Calculated properties

Pt3Au2 in R-3m by EAM (force field) => volume 17 Å³/atom
WV2 in No. 227 by DFT (LDA) => volume 13 Å³/atom
Fe3ZnC in Pm-3m by DFT (r2SCAN) => volume 11 Å³/atom
H5NBr2 in No. 44 by DFT (LDA) => volume 15 Å³/atom
In4GaAlP6 in No. 156 by GFN1-xTB (tight binding) => volume 25 Å³/atom
Si5C3Ge2 in No. 119, biaxial ε_∥ = -0.8%, (001) plane by DFT (r2SCAN) => volume 14 Å³/atom
Rb2MgH4 in No. 139 by r2SCAN-L => volume 17 Å³/atom
In3SbS2 in No. 69 by DFT (r2SCAN) => volume 25 Å³/atom
RuAl2 in No. 70, at p = 8 GPa by DFT (LDA) => volume 13 Å³/atom
CdZnS2 in No. 160 by Stillinger-Weber (force field) => volume 22 Å³/atom
HgMg3Te4 in No. 215 by LAK => volume 35 Å³/atom
Ga7P2As4Sb in No. 160 by DFT (r2SCAN) => volume 23 Å³/atom
NiAlGe in F-43m, at 4 GPa by PET-OMAD-S (machine-learned potential) => volume 14 Å³/atom
MgLa2Ga3 in No. 123 by DFT (r2SCAN) => volume 24 Å³/atom
aluminum nitride in No. 136, -3% uniaxial deformation along [110] by MEAM (force field) (remark: doubtful: it relaxed to a cell whose proportions differ from the given one's by over 8%) => volume 11 Å³/atom; vs experimental value: unstrained AlN (P63mc): volume = 10.43 Å³/atom (diffraction)
BaCa4Te5 in No. 12 by DFT-PBEsol => volume 33 Å³/atom
HfZr2N in No. 71 by PET-MAD-S 1.6 (machine-learned potential) => volume 18 Å³/atom
2H-vanadium ditelluride by r2SCAN+rVV10 => volume 26 Å³/atom; vs experimental value: VTe2 (C2/m): volume = 24.47 Å³/atom (diffraction)
Na2Mg2SbAs in P4/nmm, 2 + 2 superlattice by DFT-PBEsol => volume 25 Å³/atom
InGa5Sb6 in No. 146 by DFT (r2SCAN) => volume 30 Å³/atom
rutile NbO2 in P42/mnm by DFT-PBEsol => volume 12 Å³/atom; vs experimental value: NbO2 (I41/a): volume = 11.72 Å³/atom (diffraction)
stannite-type copper cobalt tin sulfide by hybrid DFT (HSE06) (remark: not the ground state) => volume 20 Å³/atom; vs experimental value: volume = 19.63 Å³/atom (diffraction)
TiV3C2P2 in No. 156 by WC => volume 11 Å³/atom
AgHg2ScSe4 in No. 121 by hybrid DFT (HSE06) => volume 29 Å³/atom